Benchmark for Rb3CuO2 (P21/c)

Volume. Calculations give 23.62 Å³/atom with r2SCAN, 24.02 Å³/atom with HSE06, 23.54 Å³/atom with PET-MAD-S 1.6 (machine-learned potential), 23.19 Å³/atom with PBEsol and 23.52 Å³/atom with r²SCAN+U. Experiment gives 23.79 Å³/atom (diffraction).